Simulation summary

NbTa<sub>2</sub>TiC<sub>4</sub> (space group I-4m2) by r²SCAN -> energy of formation -0.85 eV/atom
PtNb<sub>8</sub> (space group I4/mmm) by r²SCAN -> energy of formation -0.21 eV/atom
MgSeO4 (space group I-4) by GGA-PBEsol -> energy of formation -1.44 eV/atom; vs experimental value: MgSeO4 (phase not stated): formation enthalpy -968.51 kJ/mol (298 K)
TaZr<sub>2</sub>Se<sub>2</sub>S<sub>3</sub>Te (space group Cm) by r²SCAN+rVV10 -> energy of formation -1.39 eV/atom
GaBiO<sub>3</sub> (space group Pnma) by HSE06 -> energy of formation -1.45 eV/atom
ordered VNi<sub>4</sub>Al<sub>0.5</sub>Ga<sub>0.5</sub> (space group P-1) by GGA-PBEsol (remark: doubtful: it relaxed to a cell whose proportions differ from the given one's by over 8%) -> energy of formation -0.31 eV/atom
Ru7Rh2Ni (space group P3m1) by GGA-PBEsol -> energy of formation 0.02 eV/atom
Pd<sub>4</sub>MnTi<sub>3</sub> (space group P4/mmm) by r²SCAN -> energy of formation -0.51 eV/atom
MoV<sub>2</sub>Si<sub>2</sub> (space group P4/mbm) by PET-MAD-S 1.6 (machine-learned potential) -> energy of formation -0.46 eV/atom
Zn2Sn2PSb3 (space group C2) by PET-OMAD-S (machine-learned potential) -> energy of formation -0.05 eV/atom
Ta8Ni3Pt (space group P422) by r²SCAN -> energy of formation -0.31 eV/atom
ZnTe (zinc telluride) (space group P4<sub>2</sub>/mnm) by GGA-PBEsol -> energy of formation -0.34 eV/atom; vs experimental value: ZnTe (F-43m): formation enthalpy -119.2 kJ/mol (experimental value from handbooks)
ordered Zr<sub>1.5</sub>Ti<sub>0.5</sub>TaGe<sub>2</sub> (space group Amm2) by AM05 (remark: doubtful: it includes the strain energy of another functional's geometry) -> energy of formation -0.75 eV/atom
Ga<sub>2</sub>TlCs<sub>3</sub>O<sub>6</sub> (space group C2/m) by HSE06 -> energy of formation -1.22 eV/atom
Al2GeO5 (space group Cmcm) by LDA (remark: doubtful: it includes the strain energy of another functional's geometry) -> energy of formation -2.83 eV/atom
ordered GaSb<sub>0.25</sub>P<sub>0.75</sub> (space group P6<sub>3</sub>mc) by HSE06 -> energy of formation -0.39 eV/atom
BaAg2GaGe (space group P4/nmm) by GGA-PBEsol -> energy of formation -0.33 eV/atom
PtNb<sub>4</sub> (space group Fmmm) by HSE06 (remark: doubtful: it includes the strain energy of another functional's geometry) -> energy of formation -0.27 eV/atom
FeTiP (space group P-62m) by GGA-PBEsol -> energy of formation -1.17 eV/atom
Bi2MoO6 (space group Aea2) by LDA (remark: doubtful: it includes the strain energy of another functional's geometry) -> energy of formation -1.94 eV/atom
Rh<sub>5</sub>IrWV (space group Amm2) by GGA-PBEsol -> energy of formation -0.38 eV/atom
SrAl4O7 (space group C2/c) by HSE06 -> energy of formation -3.17 eV/atom
Ta2CoIrGe2 (space group Cmm2) by GGA-PBEsol -> energy of formation -0.21 eV/atom
GaZr<sub>4</sub>C (space group P4/mcc) by OFR2 (remark: doubtful: it includes the strain energy of another functional's geometry) -> energy of formation -0.40 eV/atom